Simulation summary

| formula | symmetry | case | functional | remark | result | experiment |
|---|---|---|---|---|---|---|
| C | Fd-3m | at 8 GPa | GW (G₀W₀@LDA) | - | computed smallest direct gap 7.425 eV | C (diamond, Fd-3m) at ambient pressure: smallest direct gap 7.12 eV (onset of direct absorption, natural diamond, optical absorption) |
| AlN | - | - | MACE-MPA-0+D3(BJ) (machine-learned potential) | - | volume 10.4 Å³/atom | volume 10.43 Å³/atom (diffraction) |
| GeSn | F-43m | -3% isotropic strain within the (001) plane | r2SCAN | - | density 5.728 g/cm³; mean distance to the nearest neighbour 2.623 Å; shortest distance from Sn to its first shell of neighbours 2.623 Å; longest distance from Sn to its first shell of neighbours 2.623 Å; strain normal to the (001) plane 2.493 % | - |
| B2 CdSc | - | - | r2SCAN | - | phonon-limited resistivity at 300 K 18.4 μΩ cm | - |
| AlInN2 | R3m | - | PBE | - | computed smallest direct gap 0.853 eV | Al0.5In0.5N (alloy, wurtzite, P63mc): optical gap 2.56 eV (film, sputtered on sapphire, degenerate n-type 10^20-10^21 cm-3, Burstein-Moss shifted) |
| HfSeSi | P4/nmm | - | PBEsol | without LO-TO splitting | highest zone-center phonon frequency 334 cm-1 | - |
| Au | - | +3% isotropic strain within the (110) plane | PBEsol | - | phonon-limited resistivity at 300 K 2.9 μΩ cm | unstrained Au (Fm-3m): resistivity 2.3 μΩ cm (bonding wire) |
| alpha-ClCs | Pm-3m | external pressure of 4.5 GPa | PET-OMAD-S (machine-learned potential) | - | longitudinal speed of sound in a polycrystal 3.695 km/s; transverse speed of sound in a polycrystal 2.038 km/s; elastic Debye temperature 221.4 K | ClCs (ClCs type, Pm-3m) at ambient pressure: longitudinal speed of sound 2.809 km/s (298 K, Hill average from single-crystal constants, ultrasonic pulse), transverse speed of sound 1.594 km/s (286 K, Hill average from single-crystal constants, ultrasonic pulse); ClCs (Pm-3m) at ambient pressure: Debye temperature 168 K |
| vacancy-ordered double perovskite Cl6Rb2Sn | Fm-3m | external pressure of 1.5 GPa | PBEsol+D3(BJ) | - | computed smallest direct gap 2.276 eV | Cl6Rb2Sn (Fm-3m) at ambient pressure: optical gap 4.42 eV (powder, diffuse reflectance) |
| GeN2Zn | R-3m | - | PBEsol+D3 | - | formation energy -0.03 eV/atom | - |
| Al3W2 | I4/mmm | - | LDA | - | density of states within about 0.2 eV of the Fermi level 0.466 states/eV per atom; shear modulus (Hill average) 69.16 GPa; Young's modulus (Hill average) 183.1 GPa; elastic constant C11 203.1 GPa; elastic constant C12 174.8 GPa; elastic constant C13 126.3 GPa | - |
| T2-Al2C2Mg | - | - | PBEsol | - | volume 11.4 Å³/atom | volume 11.49 Å³/atom (298 K, diffraction) |
| zinc-blende BP | F-43m | - | PBE+D3 | - | energy relative to the wurtzite structure -13.40 meV/atom | - |
| CrB-type NbB | Cmcm | - | PW91 | - | computed band gap 0.00 eV | band gap 0 eV (a metal, no gap) |
| NbW3 | Pm-3m | - | PET-OMAD-S (machine-learned potential) | doubtful: the cell is unstable against strain in DFT | elastic constant C11 58.30 GPa; elastic constant C12 345.4 GPa; elastic constant C44 -71.78 GPa | - |
| high-pressure rhombohedral ClKO3 | - | - | PBEsol | - | computed band gap 4.96 eV | ClKO3 (P21/m): band gap 8.0 eV (reflection and photoemission yield spectra) |